Calculated properties

Formula, Space group, System, Method, Remark, Calculated smallest direct gap [eV], experiment
RbNaPb2F6, P4/mmm, -, HSEsol, -, 4.724, -
In5AlP5As, P3m1, "+2.4% [1-100] uniaxial strain, lateral dimensions fixed", HSE03, -, 0.967, -
PbCaHf2O6, P4/mmm, -, HSE06@PBE, -, 4.680, -
NaScO2, I4_1/amd, at 6 GPa, HSE06, -, 5.330, -
Li3Bi (lithium bismuthide), P6_3/mmc, +0.8% uniaxial strain parallel to [11-20], PBEsol, -, 0.862, -
Mg5ZnO6, P31m, "(10-10) biaxial strain, ε = +1%", HSE06@PBE, -, 4.702, -
AlTaO4 (aluminum tantalate), C2/m, "(001) biaxial strain, ε = -3%", PBEsol, -, 4.416, -
m-hafnium oxide, -, -1% uniaxial strain parallel to [010], revTPSS, -, 4.124, "unstrained HfO2 (monoclinic, P21/c): smallest direct gap 5.61 eV (powder, 300 K, diffuse reflectance)"
sulvanite copper niobium sulfide, -, +2% uniaxial strain parallel to [001], HSEsol, -, 3.114, -
InGa4AlSb6, P3m1, -, r2SCAN, doubtful: the gap is so narrow that the bands may be crossed or inverted, 0.115, -
Al3PAs2, P3m1, -3% uniaxial strain along [11-20], PBE0, -, 3.386, -
RbPbI2Br, Pmmm, at 8 GPa, SCAN, -, 1.583, -
ordered W0.5Mo0.5O2, -, sheet, HSE06@PBE, -, 2.562, -
beta-cristobalite silica, I-42d, "(001) biaxial strain, ε = +1%", PW91, -, 5.721, "unstrained SiO2 (P42/mnm): optical gap 8.75 eV (single crystal, 290 K, optical absorption threshold)"
Sr3HfSn2O9, P4/mmm, -, HSE06, -, 3.689, -
ordered Ge0.75Si0.25, P-4m2, -, HSE06@PBE, -, 1.108, -
MgCdSiGeO6, R3, +0.75% biaxial strain in the (0001) plane, HSE06@PBE, -, 4.391, -
BaTiO3 (barium titanate), Pm-3m, constrained to the BaSnO3 lattice, LDA, -, 1.732, "unstrained BaTiO3 (Pm-3m): band gap 3.41 eV (thermal gap from high-temperature equilibrium conductivity (above 600 C), conductivity minimum vs PO2)"
Mg2TiSiO6, R3, +3% uniaxial strain parallel to [0001], PBEsol, -, 3.400, -
tetragonal rutile tin dioxide, -, "+1.5% [001] uniaxial strain, lateral dimensions fixed", HSE06@PBE, -, 2.125, "unstrained SnO2 (P42/mnm): band gap 3.6 eV (300 K, optical)"
rutile magnesium fluoride, -, -, PBEsol, -, 6.915, band gap 12.0 eV
Sb2Ge3O9, -, "sheet, uniaxial strain of +1.5% in the sheet plane, transverse to the shortest primitive vector, no Poisson relaxation", PBE0@PBE, -, 6.375, -
HfSi2O6, C222, -, AM05, -, 5.454, -
ZrHf2SSe5, P3m1, +0.5% uniaxial strain along [0001], HSE06@PBE, -, 2.155, -